formula  symmetry  case  theory  remark  result  observed
ScBi2SbS6  P1  -1.2% uniaxial strain parallel to [001]  r²SCAN  -  lattice constant a 8.125 Å; lattice constant b 8.153 Å; lattice constant c 8.054 Å; density 4.898 g/cm³; mean distance to the nearest neighbour 2.552 Å; shortest distance from S to its first shell of neighbours 2.457 Å  -
h-yttrium indium oxide  -  -  r²SCAN  -  lattice constant a 6.288 Å; lattice constant c 12.27 Å; density 5.968 g/cm³; mean distance to the nearest neighbour 2.143 Å; mean distance from In to its 5 nearest neighbours 2.115 Å  a = 6.26, c = 12.249 Å (hexagonal YMnO3 type)
ordered Hf0.5Zr0.5Al2  F-43m  -  r²SCAN  -  lattice constant a 7.467 Å; density 6.026 g/cm³; mean distance to the nearest neighbour 2.791 Å  -
Zr6AlO  R-3  -  r²SCAN  -  lattice constant a 8.477 Å; lattice constant c 7.645 Å; density 6.180 g/cm³; mean distance to the nearest neighbour 2.374 Å  -
Pb2CdO2Cl2  C2/m  -  r2SCAN+rVV10  -  lattice constant a 12.29 Å; lattice constant b 3.808 Å; lattice constant c 7.676 Å; density 6.985 g/cm³; mean distance to the nearest neighbour 2.359 Å; β of the conventional cell 123.5 °  a = 12.392, b = 3.804, c = 7.658 Å (on the paper's own axes)
NaRuF6  R-3  -  r²SCAN  doubtful  lattice constant a 5.231 Å  a = 5.31, c = 14.77 Å (powder XRD)
D1a MoNi4  -  biaxially strained by -3% in the (001) plane  r²SCAN  -  lattice constant a 5.501 Å; lattice constant c 3.656 Å; density 9.928 g/cm³; mean distance to the nearest neighbour 2.444 Å; shortest distance from Mo to its first shell of neighbours 2.465 Å; longest distance from Mo to its first shell of neighbours 2.526 Å  unstrained MoNi4 (I4/m): a = 5.72, c = 3.564 Å
ordered Cu2Sn0.5Ge0.5S3  Cm  biaxially strained by +2% in the (100) plane  PBEsol  -  lattice constant a 6.425 Å; lattice constant b 11.46 Å; lattice constant c 6.623 Å; density 4.597 g/cm³; mean distance to the nearest neighbour 2.288 Å; shortest distance from S to its first shell of neighbours 2.263 Å  -
Sn3TeSe5  R3  biaxially strained by -0.75% in the (0001) plane  r2SCAN+rVV10  -  lattice constant a 6.662 Å; lattice constant c 19.14 Å; density 5.949 g/cm³; mean distance to the nearest neighbour 2.726 Å; shortest distance from Sn to its first shell of neighbours 2.704 Å; longest distance from Sn to its first shell of neighbours 2.893 Å  -
Ti3MoIr2  Cmmm  -  r²SCAN  -  lattice constant a 4.399 Å; lattice constant b 13.15 Å; lattice constant c 3.104 Å; density 11.54 g/cm³; mean distance to the nearest neighbour 2.670 Å; shortest distance from Ti to its first shell of neighbours 2.649 Å  -
Sn2S3  C2/m  -  rVV10  -  lattice constant a 6.837 Å; lattice constant b 3.943 Å; lattice constant c 9.185 Å; density 4.618 g/cm³; mean distance to the nearest neighbour 2.705 Å; mean distance from S to its 3 nearest neighbours 2.734 Å  Sn2S3 (ottemannite, Pnma): density = 4.806 g/cm³ (calculated from X-ray cell)
YPSe4  P-1  -  HSE06+D3  -  lattice constant a 6.680 Å; lattice constant b 6.870 Å; lattice constant c 7.327 Å; density 4.347 g/cm³; mean distance to the nearest neighbour 2.297 Å; shortest distance from P to its first shell of neighbours 2.155 Å  -